C20H16Br2 [P-1] / r²SCAN+D4 / volume per atom: 10 A^3/atom; vs measured: volume 10.60 Å³/atom (133 K, diffraction)